SnSiC2 in P63mc, (11-20) surface, 8.4 Å film by DFT-PBEsol => calculated band gap 0.4 eV
Ga7P4Sb3 in R3 by r²SCAN+SOC => calculated band gap 1.2 eV
TiHf2S6 in C2/m, 2D form, thickness 1 layer by hybrid DFT (HSE06) => calculated band gap 1.5 eV
Lu2Y2S3O3 in C2 by hybrid DFT (HSE06) => calculated band gap 4.1 eV
Al3Cu2 in P-3m1 by DFT-PBEsol => calculated band gap 0.0 eV
alpha-W by rSCAN => calculated band gap 0.0 eV; vs experiment: band gap 0 eV (a metal, no gap)
CuPt-ordered Ga2PAs, (11-20) slab, film 5.9 angstroms in thickness by HSE06@PBE => calculated band gap 1.0 eV; vs experiment: bulk Ga2PAs (alloy, F-43m): band gap 2.0 eV (300 K)
Li2CaGeO4 in I-42m, (100) surface, 7.7 Å film by HSE06@PBE => calculated band gap 5.2 eV
NbN, (10-10) surface slab, roughly 10 Å in thickness, outermost Nb sites occupied by Ta by RPBE => calculated band gap 0.0 eV
In2NP, (100) film, about 8 Å thick (on the ordered crystal's own axes), with Sb for the outermost P by DFT (LDA) => calculated band gap 1.0 eV
Ga2NbScSb2 in Amm2, (010) slab, film 5.9 angstroms in thickness by DFT-PBE => calculated band gap 0.0 eV
beta-GaS, 2D form, 2L by HSE06@PBE => calculated band gap 2.8 eV; vs experiment: GaS (2H hexagonal, P63/mmc): band gap 2.7 eV (few layers, 5 layers, spectroscopic imaging ellipsometry)
HfSSe in P3m1, sheet, 3 layers by DFT-PBE => calculated band gap 0.6 eV
ZrHfSe3Te in Pm, 2D form, 2L by PBE+D3(BJ) => calculated band gap 0.0 eV
NiFeGe2 in Pmn21, (010) slab, film 10.9 angstroms in thickness by DFT-PBEsol (remark: doubtful) => calculated band gap 0.0 eV
Al3In3SbP2As3 in P31m by HSE06@PBE => calculated band gap 1.5 eV